First-principles data

hexagonal YMgB4 (space group P6/mmm, hexagonal), m/n superlattice, m = 1, n = 1 by PET-OMAD-S (machine-learned potential) -> elastic constant C44 80.06 GPa, Poisson's ratio (Hill average) 0.168, longitudinal speed of sound in a polycrystal 8.377 km/s, transverse speed of sound in a polycrystal 5.294 km/s, elastic Debye temperature 788.5 K
cubic manganese aluminum (space group Pm-3m, cubic), -0.8% isotropic strain within the (110) plane by HSE06 (remark: doubtful) -> energy relative to the unstrained cell 1.626 meV/atom
monoclinic Sr2CaSnSe4 (space group P2/m, monoclinic) by WC -> energy of formation -1.64 eV/atom
cubic indium niobate (space group F-43m, cubic) by r²SCAN -> volume 29.5 Å³/atom; vs observed: InNbO4 (P2/c): volume = 11.96 Å³/atom (diffraction)
monoclinic Cu2CdGeSe3Te (space group Cm, monoclinic) by r²SCAN -> lattice constant a 8.328 Å, lattice constant b 8.297 Å, lattice constant c 6.977 Å, density 5.753 g/cm³, mean distance to the nearest neighbour 2.463 Å, β of the conventional cell 125.9 °
trigonal CsTiO6I (space group P312, trigonal), ε_biax = -3% in the (0001) plane, all other strains zero by PBEsol -> computed band gap 2.21 eV
MgZn2Se3 (space group P63mc) by OFR2 -> computed band gap 1.83 eV
monoclinic IrSnTe (space group P21/c, monoclinic), -3% isotropic strain within the (001) plane by PET-OMat-S (machine-learned potential) -> volume 22.3 Å³/atom